formula	symmetry	system	method	K_0 [GPa]	measured
Cd2HgZnS4	#156	ordered P3m1 structure with 30% unlike-atom pairs	PET-OMat-S (machine-learned potential)	54	-
BaSrTiNbO6	#216	-	SevenNet-0 (machine-learned potential)	158	-
cubic germanium selenide	-	-	DFT-PBEsol	68	GeSe (Pnma): bulk modulus 37.9 GPa
rhombohedral bismuth	-	-	DFT-PBE	29	bulk modulus 31.5 GPa (300 K)
ordered InP0.5As0.5	#115	-	DFT-PBEsol	60	-
WC-type niobium nitride	#187	constrained to the WN lattice	PET-MAD-S 1.6 (machine-learned potential)	314	unstrained NbN (hexagonal epsilon-NbN, P63/mmc): bulk modulus 360 GPa (powder, synchrotron XRD in diamond-anvil cell)
face-centered cubic titanium	-	-	DFT-PBEsol	114	Ti (α (hcp), P63/mmc): bulk modulus 108.4 GPa (293 K)
CdSc2O4	#227	constrained to the CdIn2O4 lattice	SevenNet-0+D3(BJ) (machine-learned potential)	102	-